Simulation summary

Formula, Space group, Case, Method, Remark, ω_max(Γ) [cm-1], experimental value
HfNiSi2, P4/nmm, -, PBEsol, without LO-TO splitting, 389, -
scandium monogermanide (ScGe), Cmcm, "[001], [100] shear strain component = +4.5%", HSE06, without LO-TO splitting, 293, -
LaCuTe, P-6m2, on the lattice of LaPdTe, r2SCAN, without LO-TO splitting, 156, -
Ir6SiGe, I-42m, "+2.25% uniaxial strain along [001], other dimensions held", HSE06, without LO-TO splitting, 384, -
Mo₄ZrN₄, I4/m, -, SevenNet-l3i5 (machine-learned potential), without LO-TO splitting, 608, -
Cs₄ZnP₂, R-3m, "(0001) biaxial strain, ε = -0.8%", r2SCAN, without LO-TO splitting, 413, -
ScSnSbTe4, R3m, +1% uniaxial strain along [0001], rVV10, without LO-TO splitting, 213, -
NbAuLi, Cmme, cell parameters taken from NbAuAg, r2SCAN, without LO-TO splitting, 312, -
titanium nitride (TiN), P-6m2, cell parameters taken from MoN, PBEsol, without LO-TO splitting, 456, -
orthorhombic lanthanum gallate, -, "[100], [010] shear strain component = +3.6%", PBEsol, without LO-TO splitting, 687, -
Sr₂RuGa, R3m, under an applied pressure of 4.5 GPa, HSEsol, without LO-TO splitting, 278, -
NbRh5, Cmmm, -2.4% biaxial strain in the (001) plane, PET-OMAD-S (machine-learned potential), without LO-TO splitting, 262, -
Cs2TiF4Cl2, C2/m, -1.6% biaxial strain in the (001) plane, PBEsol, without LO-TO splitting, 586, -
B20 NiSi, P213, -1.2% uniaxial strain along [111], PET-OMat-S (machine-learned potential), without LO-TO splitting, 376, "NiSi (Pnma): highest zone-centre phonon 398 cm⁻¹ (film, Raman scattering at room temperature)"
VMoIrAu, Pmmm, -, HSE06, without LO-TO splitting, 223, -
VRh₃, Pm-3m, -, HSE06, without LO-TO splitting, 247, -
SiSn, P-6m2, +1% biaxial strain in the (0001) plane, r2SCAN, without LO-TO splitting, 438, -
RbSiH₂, C2, "(100) biaxial strain, ε = +2%", r²SCAN+D3(BJ)-ATM, without LO-TO splitting, 1941, -
Mg₄Al, Immm, -, SevenNet-l3i5 (machine-learned potential), without LO-TO splitting, 202, -
cubic perovskite BaMoO₃, -, "(001) in-plane biaxial strain of +3.6%, no out-of-plane cell relaxation", HSE06, without LO-TO splitting, 493, -
ordered Sn₀.₂₅Ge₀.₇₅S, Pm, "(001) biaxial strain, ε = -1.2%", r²SCAN+rVV10, without LO-TO splitting, 327, -
Rb4PI, R-3m, -, HSE06, without LO-TO splitting, 194, -
Bi₂Ga₂AlSb₅, R3m, -, PBEsol, without LO-TO splitting, 307, -
BiTeF, P6₃mc, "(0001) biaxial strain, ε = +1%", HSE06, without LO-TO splitting, 215, -
MgHfSiO₅, Cc, -, MACE-MPA-0 (machine-learned potential), without LO-TO splitting, 953, -
Li5HF4, R-3m, +2% biaxial strain in the (0001) plane, r2SCAN, without LO-TO splitting, 1100, -
Ba₂PSbO₆, Fm-3m, -, SevenNet-l3i5+D3(BJ) (machine-learned potential), without LO-TO splitting, 688, -
PtAl₄, I4/mmm, -, r2SCAN, without LO-TO splitting, 347, -
tin sesquisulfide (Sn₂S₃), C2/m, -, r²SCAN+rVV10, without LO-TO splitting, 298, -
V₃C₄, Immm, -, HSE06, without LO-TO splitting, 1060, -
HfPtSSe₃, P3m1, under an applied pressure of 1.5 GPa, rVV10, without LO-TO splitting, 287, -
CsTiO₆I, P312, -, PBEsol, without LO-TO splitting, 669, -